r²SCAN predicts that PdTiGe [P-62m, No. 189] has a cell volume per atom of 15.5 A^3/atom. Experiment gives PdTiGe (P-62m) a volume of 15.52 Å³/atom (293 K, diffraction). PET-MAD-S 1.6 (machine-learned potential) gives ordered Hg0.5Zn0.5S [P63mc, No. 186] (pressurized to 4.5 GPa) a cell volume per atom of 21.3 A^3/atom. PBEsol gives Ta3Si3C5 [Cm, No. 8] a cell volume per atom of 10.5 A^3/atom. PBE gives NbKO3 [P4mm, No. 99] ((001) biaxial strain, ε = +2.25%) a cell volume per atom of 13.8 A^3/atom. As measured, unstrained NbKO3 (P4mm) has a volume of 12.98 Å³/atom (diffraction). PBE predicts that VTaTi2Si4 [Pmm2, No. 25] has a cell volume per atom of 14.8 A^3/atom. PBEsol gives Nb2W [P-3m1, No. 164] a cell volume per atom of 16.7 A^3/atom. r2SCAN+rVV10 gives Ti2ZrPb3O9 [Cmm2, No. 35] (pressurized to 7.5 GPa) a cell volume per atom of 12.6 A^3/atom. SevenNet-l3i5 (machine-learned potential) predicts that AlScLa2O6 [P4/mmm, No. 123] has a cell volume per atom of 12.3 A^3/atom.